Computed values

triclinic Ga₅NPAs₃ (P1), Cm configuration, 42% heteroatomic pairs / HSE06 / volume 19.6 Å³ per atom
NaBaAgTiS4 (I-4) / SCAN+rVV10 / volume 24.3 Å³ per atom
tetragonal Cs₃RbS₂ (P4̄m2) / B3PW91 / volume 44.7 Å³ per atom
monoclinic Nb₂AsP (Cm) / PBEsol / volume 16.3 Å³ per atom
tetragonal Co₃Ga (I4/mmm) / PBEsol / volume 11.1 Å³ per atom
C6H4Br2O2Se (Pc), at 2 GPa / r²SCAN+D3(BJ) / volume 12.3 Å³ per atom [experiment: C6H4Br2O2Se (Pc) at ambient pressure: volume 13.96 Å³/atom (120 K, diffraction)]
rhombohedral Mg₂RhCuO₆ (R3) / PBEsol / volume 9.9 Å³ per atom
PbSi5Ge6 (P3m1) / BEEF-vdW / volume 23.7 Å³ per atom
triclinic C₂₀H₁₀N₂ (P1̄), pressure: 6 GPa / r²SCAN+D3(BJ) / volume 8.0 Å³ per atom [experiment: C20H10N2 (P-1) at ambient pressure: volume 10.24 Å³/atom (100 K, diffraction)]
Na3Ba3As2Bi (P-62m), at 3 GPa / LDA / volume 28.1 Å³ per atom
monoclinic CaTiAs₂O₈ (C2/m) / HSE06 / volume 13.3 Å³ per atom
O3-NaScO₂ / r2SCAN / volume 11.7 Å³ per atom [experiment: volume 11.77 Å³/atom (diffraction)]
monoclinic Ni₂AuAgSn₄ (P2/m) / PBEsol / volume 19.3 Å³ per atom
monoclinic PbTiGeO₅ (C2/c), pressure: 4 GPa / PET-OMAD-S (machine-learned potential) / volume 12.5 Å³ per atom
tetragonal Ti₃NbAl₂ (P4/mmm) / PBEsol / volume 16.3 Å³ per atom
L12 FePt3 (Pm-3m) / PBEsol (remark: not the ground state) / volume 14.3 Å³ per atom [experiment: volume 14.42 Å³/atom (diffraction)]
orthorhombic RbPbIBr₂ (Cmc2₁) / AM05 / volume 39.5 Å³ per atom
orthorhombic BaCaCdAs₂ (Cmc2₁) / r2SCAN / volume 28.5 Å³ per atom
orthorhombic Ni₂Cu₃ (Immm) / r2SCAN / volume 11.0 Å³ per atom
tetragonal BaCo₆As₂ (P4/mmm) / PBEsol / volume 14.8 Å³ per atom
orthorhombic Co₅Ga₃ (Cmmm) / PET-OMat-S (machine-learned potential) / volume 11.7 Å³ per atom
orthorhombic NaCd₂InS₄ (Fmm2) / SevenNet-l3i5 (machine-learned potential) / volume 26.7 Å³ per atom
monoclinic Gd₆As₂P₃Te (C2/m) / MACE-MPA-0 (machine-learned potential) / volume 25.3 Å³ per atom
monoclinic BaBi₂ (C2/m) / HSE06 / volume 39.6 Å³ per atom
rhombohedral Ta₂W₃Ti₂ (R3̄m) / AM05 / volume 16.2 Å³ per atom
orthorhombic Ba₂CoCuN₂ (Pmmm) / r2SCAN / volume 19.2 Å³ per atom
trigonal NiAgPd₂In₂ (P3m1) / PET-MAD-S 1.6 (machine-learned potential) / volume 16.3 Å³ per atom
cubic VRu₇ (Fm3̄m) / MACE-MPA-0 (machine-learned potential) / volume 14.0 Å³ per atom
tetragonal ZrCo₃Al₂ (P4/mmm) / PBEsol / volume 12.6 Å³ per atom
CsZn2I5 (C2) / r2SCAN / volume 42.7 Å³ per atom
rhombohedral MgLa₂HfO₆ (R3̄) / SevenNet-l3i5 (machine-learned potential) / volume 13.3 Å³ per atom
orthorhombic Sr₂TaNO₃ (Immm) / HSE06 / volume 14.7 Å³ per atom